Simulation summary

| compound | symmetry | functional | remark | result | lab value |
|---|---|---|---|---|---|
| Au4Ga3Sb3 | P3m1 | r²SCAN | - | Au–Ga nearest-neighbor distance 2.58 angstrom; Au–Sb nearest-neighbor distance 2.74 angstrom | - |
| In2SeS2 | I41md | r2SCAN+rVV10 | - | conduction-band density-of-states effective mass 0.27 m_e; NC (300 K) 3.6e+18 per cm³; energy difference between the first and second conduction bands 0.98 eV; effective mass of holes 3.7 m_e; mh* (DOS) 5.4 m_e; NV (300 K) 3.1e+20 per cm³ | - |
| TlTi2Te4 | C2/m | r2SCAN+rVV10 | - | magnitude of the Ti spin magnetic moment with spin-orbit coupling 0.53 μ_B | - |
| Dy3CuSiS7 | P63 | r²SCAN | - | conduction-band density-of-states effective mass 1.2 m_e; NC (300 K) 3.4e+19 per cm³; energy difference between the first and second conduction bands 0.53 eV; effective mass of holes 1.4 m_e; mh* (DOS) 2.3 m_e; NV (300 K) 9e+19 per cm³ | - |
| Cs4RbCa3Br12 | Im-3m | r2SCAN+rVV10 | - | atomic volume 39 Å³ per atom | - |
| NbPd12Sn3 | P4/mmm | r²SCAN | - | calculated electronic band gap 0.0 eV | - |
| Ca3V2Si4O14 | C2/c | r2SCAN+U | - | mean atoms-in-molecules (AIM) charge on Ca 1.65 e; mean atoms-in-molecules (AIM) charge on V 1.95 e; mean atoms-in-molecules (AIM) charge on Si 3.31 e; mean atoms-in-molecules (AIM) charge on O -1.58 e | - |
| Rh3Zn3Sb | R-3m | r²SCAN | metallic, and in good metals electrons carry most of the heat | K/μ 3.04; P-wave velocity VP 4.92 km/s; transverse sound velocity 2.35 km/s; mean sound velocity vm 2.64 km/s; ΘD 314 K; theoretical minimum κL 0.85 W m-1 K-1 | - |
| Ca3AgAl8 | R3m | r²SCAN | - | 4d-projected electron count per Ag site in the occupied bands 9.8; band center ε_4d − EF of occupied Ag states -5.12 eV; 3p-projected electron count per Al site in the occupied bands 2.5; band center ε_3p − EF of occupied Al states -3.12 eV | - |
| Sr2VO4 | P21/c | r2SCAN+U shifted to the HSE06 gap | - | long-wavelength refractive index 1.88; ε∞ 3.52; index of refraction at 589 nm 1.92; birefringence in the long-wavelength limit 0.049; birefringence at 589 nm 0.058; Abbe's number 23 | Sr2VO4 (I4/mmm): electronic permittivity = 5.83 (polycrystal, 280 K, Lorentz fit to infrared reflectivity) |
| Dy5Tl3 | I4/mcm | r²SCAN | - | wavelength of the reflectance dip 480 nm; reflectivity at the dip 31 % | - |
| Mo2Fe5AlB2 | P4/mbm | r²SCAN | - | maximum local spin magnetic moment μ_spin within a sphere 1.14 μ_B | - |
| NiMnVS4 | Imma | r²SCAN | - | density of electronic states at εF 0.27 per eV per atom | - |
| K2NiZr2F12·6H2O | P21/c | r2SCAN+U | - | electron m* at 8° relative to the a axis 21 m_e | - |
| AgPtO3 | Fd-3m | r²SCAN | - | intensity reflection coefficient at 450 nm 29 %; intensity reflection coefficient at 550 nm 19 %; intensity reflection coefficient at 633 nm 15 %; intensity reflection coefficient at 650 nm 15 % | - |
| Ta6SnSb | Pm-3 | r²SCAN | - | Ta 5d partial density of states at the Fermi level per eV per Ta atom 0.88; Sn 5s partial density of states at the Fermi level per eV per Sn atom 0.011; Sn 5p partial density of states at the Fermi level per eV per Sn atom 0.097; Sb 5s partial density of states at the Fermi level per eV per Sb atom 0.007; Sb 5p partial density of states at the Fermi level per eV per Sb atom 0.070 | - |
| SrCa2VF8 | P2/m | r2SCAN+U | - | C44 35.3 GPa; C55 29.6 GPa; C66 48.4 GPa; C15 -5.5 GPa; C25 1.4 GPa; C35 -0.1 GPa | - |
| RhCuZnGa | F-43m | r²SCAN | - | wavelength of the reflectance dip 410 nm; reflectivity at the dip 29 % | - |
| Ir6Sn5B2 | P-62m | r²SCAN | - | intensity reflection coefficient at 450 nm 44 %; intensity reflection coefficient at 550 nm 46 %; intensity reflection coefficient at 633 nm 47 %; intensity reflection coefficient at 650 nm 48 % | - |
| Li2CaIn | Fm-3m | r²SCAN | - | 5s-projected electron count per In site in the occupied bands 1.5; band center ε_5s − EF of occupied In states -5.11 eV; 5p-projected electron count per In site in the occupied bands 3.6; band center ε_5p − EF of occupied In states -0.98 eV | - |
| MoO(AsO4) | P4/n | r2SCAN+U+rVV10 | - | spacing between the uppermost valence band and the next one of like spin 0.00 eV | - |
| Ca8Zn2Ga | Cm | r²SCAN | - | μ_0M_s 0.013 T; spin polarization at the Fermi level -20 % | - |
| chiolite (Na5Al3F14) | - | r²SCAN | - | energy above the ground-state hull 0.0 meV atom⁻¹; E_coh per atom 4.81 eV/atom; crystallographic density Dx 3.06 g/cm³ | density = 3 g/cm³ (chiolite, measured specific gravity) |
| SrMgCr(PO4)2 | P-1 | r2SCAN+U | - | bandgap pressure coefficient αP 6.4 meV/GPa; calculated dE_g/d ln V -0.54 eV; calculated direct-gap volume deformation potential aV -0.54 eV; normalized volume derivative of the magnetic moment, (V/M)(dM/dV) 0.08; B 85.4 GPa | - |